DFT results

formula	space group	measured	method	result
Na2TlCl5	Cmcm	-	HSEsol	net magnetic moment μ 0.00 Bohr magnetons per atom
tetragonal Cs2Hg2ZnSnSb4	No. 132	-	HSE06	formation energy from the elements -0.22 eV/atom
Ba2NiTeO6	Fm-3m	Ba2NiTeO6 (12-layer polytype, R-3m): bulk modulus = 102 GPa (powder, synchrotron XRD in diamond anvil cell)	r2SCAN+U	bulk modulus K 135 GPa
rhombohedral YInS2	No. 166	-	r2SCAN+rVV10	theoretical minimum vertical gap between the valence and conduction bands 2.13 eV